Computed values

According to MACE-MPA-0+D3(BJ) (machine-learned potential), Ga2Al2SiO8 (Cm) ((001) plane strained biaxially by +1.5%, remaining dimensions unchanged) has an E_strain of 5.952 meV per atom and an average in-plane normal stress (+ tensile, − compressive) of 6.091 GPa.
According to r²SCAN, Sr3ZrTi2O9 (P4/mmm) ((110) plane strained biaxially by +2%, remaining dimensions unchanged) has an E_strain of 12.27 meV per atom and an average in-plane normal stress (+ tensile, − compressive) of 7.712 GPa.
At the HSE level, tistarite (titanium(III) oxide) shows a calculated bandgap of 0.00 eV. In experiments on it, the band gap is 0.2 eV (corundum, approximate, semiconducting phase below 390 K).
According to GGA-PBEsol, GeScSbSe4 (I-4m2) (+2.4% [001] uniaxial strain) has a volume of 24.6 Å^3/atom.
At the HSE level, mercurous bromide (I4/mmm) shows a calculated bandgap of 2.77 eV.
At the r²SCAN level, ordered Ca3Sn0.5Si0.5N (Fm-3m) shows a ν_VRH of 0.229, a longitudinal wave velocity of the polycrystalline aggregate of 6.088 km s⁻¹, a transverse elastic wave velocity in the polycrystal of 3.608 km s⁻¹ and an elastic Debye temperature θD of 420.7 K.
At the r²SCAN level, ordered Cd0.25Zn0.75S0.75Se0.25 (Cm) (remark: without LO-TO splitting) shows a top zone-centre optical mode of 324 cm-1.
At the PBE+D3 level, Si3CO8 (C2) shows a hole eff. mass (directional harmonic avg.) of 2.132 m_0.
At the r²SCAN level, CaSc2Si2 (P4mm) (remark: doubtful: it includes the strain energy of another functional's geometry) shows a formation energy of -0.34 eV per atom.
At the GGA-PBEsol level, B2 YMg (Pm-3m) shows a crystallographic density Dx of 3.544 g/cm3, an average nearest-neighbor distance of 3.254 Å, an a-axis lattice constant of 3.757 Å and an average Mg-site bond length (8 nearest neighbors) of 3.254 Å. As measured, it has a = 3.796 Å (experiment quoted from Pearson's Handbook).
According to MS2, Sr2TiZrO6 (P4/mmm) has a calculated bandgap of 2.72 eV.
According to GGA-PBEsol, zinc-blende Sn0.5Si0.5 (-4.5% isotropic strain within the (111) plane) has a volume of 25.2 Å^3/atom.
According to GGA-PBE, NiCd2Al (Pm) has a calculated bandgap of 0.00 eV.
According to GGA-PBEsol, a sheet of GaTe has a mean 2D Young's modulus of 58.76 N/m.
According to MACE-MPA-0 (machine-learned potential), Hf3GeO8 (P4/mmm) has a volume of 10.5 Å^3/atom.
At the DFT-LDA level, ZrSi4C3Ge2 (R3m) (under 9 GPa pressure) (remark: doubtful: the cells may differ in a second way, such as a distortion that only some of them made, so their differences needn't come from the stated change) shows a volume of 12.8 Å^3/atom.
At the r2SCAN+D3(BJ) level, InGa3Se4 (P3m1) shows a lowest optical phonon frequency at Γ (imaginary shown as negative) of 18.37 cm-1.
According to DFT-LDA, IrCo2Ni (P3m1) has a calculated bandgap of 0.00 eV.
According to PBE+U, CdCo2O4 (Fd-3m) has a net magnetization of 0.00 μB/atom.
According to PBE+rVV10L, B2 MnNi (Pm-3m) (remark: not the ground state) has a density of states within about 0.4 eV of the Fermi energy of 0.844 states/eV per atom and a highest spin magnetic moment among all atomic sites of 3.405 μ_B.
At the GGA-PBE level, Li2PbHfSe4 (Pmm2) shows a hole eff. mass (directional harmonic avg.) of 0.471 m_0.
According to GGA-PBEsol, GeSiAs2O (Cc) has a calculated bandgap of 0.72 eV.
At the MACE-MPA-0 (machine-learned potential) level, AuZn (R-3m) shows a formation energy of -0.14 eV per atom. In experiments on AuZn (Pm-3m), the formation enthalpy is -46.1 kJ/mol (298 K).
At the SevenNet-l3i5 (machine-learned potential) level, HfZrN2 (P4/mmm) (+1% biaxial strain in the (001) plane) (remark: without LO-TO splitting) shows a top zone-centre optical mode of 488 cm-1.
According to GGA-PBEsol, PdCd2Zn (Pmm2) has a volume of 16.7 Å^3/atom.
At the GGA-PBE level, Na2AgAl3O6 (C2/m) (C2/m order with 56% unlike pairs) (remark: doubtful: it includes the strain energy of another functional's geometry) shows a formation energy of -2.26 eV per atom.
At the GFN1-xTB (tight binding) level, ordered In0.25Ga0.75N (P3m1) shows a volume of 13.9 Å^3/atom.
At the MACE-MPA-0 (machine-learned potential) level, Fe2BSb (P21) (remark: without LO-TO splitting) shows a top zone-centre optical mode of 591 cm-1.
According to MACE-MPA-0 (machine-learned potential), YTiGe (P4/nmm) (-1.2% isotropic strain within the (001) plane) has a volume of 20.6 Å^3/atom. As measured, unstrained YTiGe (P4/nmm) has a volume of 20.85 Å³/atom (diffraction).
At the LAK level, gold dioxide (Fmmm) shows a density of states within about 0.2 eV of the Fermi energy of 0.758 states/eV per atom and a Fermi-surface average of vF of 2.533 10⁵ m/s.
According to GGA-PBE, LaNiHgSi (Cmmm) (-1% isotropic strain within the (001) plane) has an a-axis lattice constant of 4.195 Å, a length of lattice vector b of 17.66 Å, a c-axis lattice parameter of 4.457 Å, a crystallographic density Dx of 8.576 g/cm3, an average nearest-neighbor distance of 2.583 Å and a minimum distance from Si to its nearest neighbors of 2.219 Å.
According to GGA-PBEsol, K2As4S7 (C2/c) has a calculated bandgap of 1.57 eV.